compound, space group, theory, computed min. direct gap [eV], observed
KO3Cl phase II, R3m, DFT (PBEsol), 5.022, KO3Cl (P21/m): band gap 8.0 eV (reflection and photoemission yield spectra)